Computed values

Calculations on CoNiGeSi (Pmn21) (-0.75% uniaxial strain along [100]) with GGA-PBE yield an atomic volume of 13 Å3/atom.
Calculations on monoclinic CGe$_{4}$Sn (P2$_{1}$, #4) with GGA-PBE (remark: doubtful: it includes the strain energy of another functional's geometry) yield a formation enthalpy of 0.3 eV/atom.
With CHGNet 0.3.0+D3(BJ) (machine-learned potential), we obtain for cubic AlLaO$_{3}$ (Pm$\bar{3}$m, #221) ([110] axis strained uniaxially by +1.5%) an atomic volume of 11 Å3/atom. In experiments on unstrained AlLaO3 (Pm-3m), the volume is 11.08 Å³/atom (diffraction).
Calculations on Ag2Mn9O19 (C2/m) with r²SCAN yield a magnetization M of 0.9 Bohr magnetons per atom.
With LDA (VWN), we obtain for hexagonal zirconium iron germanide (ZrFe$_{6}$Ge$_{6}$) (P6/mmm, #191) (biaxial ε$_{∥}$ = +1.2%, (11$\bar{2}$0) plane) a magnetization M of 0.8 Bohr magnetons per atom.
With HSE06@PBE, we obtain for orthorhombic magnesium aluminum oxide (MgAl$_{2}$O$_{4}$) (Imma, #74) a theoretical band gap of 6.6 eV.
Calculations on a sheet of Mo2S3Se with HSEsol yield a theoretical band gap of 2.2 eV.
With GGA-PBEsol, we obtain for orthorhombic N$_{2}$O$_{3}$Ti$_{3}$ (Cmc2$_{1}$, #36) a theoretical lowest direct bandgap of 1.742 eV.
Calculations on monoclinic copper chromium fluoride (CuCr$_{2}$F$_{7}$) (C2/c, #15) with r²SCAN yield a largest local spin magnetic moment μ$_{spin}$ of 2.860 μ_B.
Calculations on a sheet of GeSnCl4 with GGA-PBE yield an average nearest-neighbour interatomic distance of 2.739 Å, a separation of the outermost nuclei along the surface normal of 3.038 Å, a unit-cell parameter a of 4.075 Å, a unit-cell parameter b of 7.124 Å and a mean distance d$_{avg}$ of the 6 nearest atoms from the Ge site of 2.720 Å.
With HSE06@PBE, we obtain for ZnSnF6 (Pm) (-1% biaxial strain in the (100) plane) a theoretical lowest direct bandgap of 4.114 eV.
Calculations on orthorhombic palladium gold germanide (PdAuGe$_{2}$) (Pmn2$_{1}$, #31) with GGA-PBEsol yield a volumetric mass density of 10.78 g/cm³, an average nearest-neighbour interatomic distance of 2.553 Å, a unit-cell parameter a of 3.825 Å, a unit-cell parameter b of 5.711 Å, a unit cell dimension c of 6.327 Å and a mean distance d$_{avg}$ of the 10 nearest atoms from the Pd site of 2.788 Å.